Formula; Space group; Case; experimental value; Method; Remark; Result
B2NP; No. 156; -; -; GFN1-xTB (tight binding); -; atomic volume 9.0 Å³ per atom
NaLi2P; No. 225; -; -; PET-OMat-S (machine-learned potential); -; atomic volume 15.2 Å³ per atom
27R-silicon carbide; No. 160; +0.8% biaxial strain in the (0001) plane; unstrained SiC (27-layer polytype, R3m): volume = 10.34 Å³/atom (diffraction); GFN1-xTB (tight binding); -; atomic volume 11.4 Å³ per atom
GaAl4BP6; No. 8; -; -; DFT-LDA; doubtful: it includes the strain energy of another functional's geometry; ΔEf -0.45 eV atom⁻¹
CdZn4S4Te; No. 160; -; -; hybrid DFT (HSE06); -; atomic volume 22.8 Å³ per atom
Mg5SSeTe3; No. 160; +1.6% uniaxial strain along [0001], other dimensions held; -; GW (G0W0@PBEsol); -; calculated band gap 2.71 eV
Ba3Sn2O7; No. 65; -1% biaxial strain in the (001) plane; -; DD-RSH-CAM; -; calculated band gap 4.83 eV
SiTe; Cmc21; -2% biaxial strain in the (010) plane; -; PBEsol on HSE06 bands + SOC; -; "isotropically averaged electron mobility μe at 300 K 397.6 cm²/Vs; average electron mobility in the strained plane at 300 K 364.8 cm²/Vs; μe at 300 K (⊥ strained plane) 463.1 cm²/Vs; direction-averaged hole drift mobility at 300 K 17.54 cm²/Vs; average μh in the strain plane at 300 K 23.23 cm²/Vs; hole mobility μh normal to the plane of strain at 300 K 6.162 cm²/Vs"
Ca2ZnSnN; No. 123; -; -; TM; -; ΔEf -0.57 eV atom⁻¹
HfTeSe2S2; No. 2; -; -; TASK; -; calculated smallest valence-to-conduction band gap at the same k-point 1.336 eV
In2P2S2Te3Se3; No. 1; -; -; r²SCAN+D4; doubtful: it includes the strain energy of another functional's geometry; InPSSe3–InPSTe3 mixing energy (P1 endmembers as reference) 10.10 meV/atom
Al3PAs2; No. 186; -; -; hybrid DFT (HSE06); -; calculated smallest valence-to-conduction band gap at the same k-point 2.667 eV
LaAu2Zn2; I4/mmm; +1.5% uniaxial strain along [001]; -; DFT (r2SCAN); -; frequency of the lowest Γ-point optical mode (negative values denote imaginary frequencies) 53.30 1/cm
CsI2; No. 12; -; -; AK13; -; calculated band gap 1.92 eV
Pb3GeSe4; No. 166; on the lattice of Pb3SnSe4; -; LC-ωPBE; -; calculated smallest valence-to-conduction band gap at the same k-point 5.069 eV
V4RhAu3; I4/mmm; on the lattice of Ta4RhAu3; -; WC; -; net spin moment 0.00 μ_B/atom
Se (selenium); No. 12; -; Se (trigonal selenium, P3121): highest zone-centre phonon = 237 cm⁻¹ (single crystal, A1, Raman); rVV10; without LO-TO splitting; highest phonon wavenumber at q = 0 (without LO–TO splitting) 240 1/cm
Cd4STe3; No. 38; -; -; PET-OMAD-S (machine-learned potential); -; atomic volume 31.7 Å³ per atom
Ag2AlBSe4; No. 82; -; -; DFT (r2SCAN); -; ΔEf -0.43 eV atom⁻¹
Ta2Ni4Al5Ge; I4/mmm; -; -; SevenNet-0 (machine-learned potential); -; atomic volume 13.8 Å³ per atom
RePt3; No. 139; -; -; DFT-LDA; -; "N(E) within ~0.2 eV of EF 0.637 states/eV per atom; average Fermi velocity 5.336 10⁵ m/s"
NiAl (nickel monoaluminide); No. 156; -; "NiAl (Pm-3m): resistivity = 9.8 μΩ cm (295 K); NiAl (Pm-3m): resistivity = 9.3 μΩ cm (300 K)"; DFT (PBEsol); -; "phonon contribution to the basal-plane electrical resistivity at 300 K 15.43 μΩ·cm; c-axis ρe-ph at 300 K 17.61 μΩ·cm; λe-ph 0.247; conduction-electron mean free path at 300 K 8.653 nm"
Te2As2S; No. 166; at 4 GPa; -; r²SCAN+D3(BJ); without LO-TO splitting; highest phonon wavenumber at q = 0 (without LO–TO splitting) 241 1/cm
BaTa2O6 (barium metatantalate); No. 162; +3% biaxial strain in the (11-20) plane; BaTa2O6 (phase not stated): static permittivity = 22 (film, sputtered); DFT (r2SCAN); -; total (electronic + ionic) dielectric constant 17.1
Sr6SiGeO2; No. 44; at 1.5 GPa; -; PET-OMAD-S (machine-learned potential); -; atomic volume 24.2 Å³ per atom
InGaAl2Sb4; Cm; -; -; PET-OMAD-S (machine-learned potential); -; atomic volume 30.2 Å³ per atom
HfAg5; P4/mmm; -; -; vdW-DF3-opt1; -; ΔEf 0.00 eV atom⁻¹
KCoTe2; No. 160; -; -; mBEEF; doubtful; mh* (harmonic average over directions) 0.429 m_0
Hf2S (dihafnium sulfide); No. 194; +1.2% uniaxial strain along [11-20]; -; DFT (r2SCAN); doubtful; N(E) within ~0.2 eV of EF 0.406 states/eV per atom
HgNO2; P21/c; at 3 GPa; -; DD-RSH-CAM+SOC; -; calculated smallest valence-to-conduction band gap at the same k-point 3.282 eV
Zr2TaC3; P-3m1; -; -; DFT (PBEsol); -; frequency of the lowest Γ-point optical mode (negative values denote imaginary frequencies) 118.6 1/cm
CdZnHg2SeTe3; Cm; -; -; PET-OMAD-S (machine-learned potential); -; "Voigt–Reuss–Hill shear modulus 14.08 GPa; Young's modulus (Voigt–Reuss–Hill average) 38.14 GPa; max. Γ phonon freq. (computed cell) 190.3 1/cm; CdHg3SeTe3–CdZn3SeTe3 mixing energy (R3m endmembers as reference) 3.180 meV/atom; Poisson's ratio (Hill) 0.354; aggregate compressional wave velocity VP 3.002 km s⁻¹"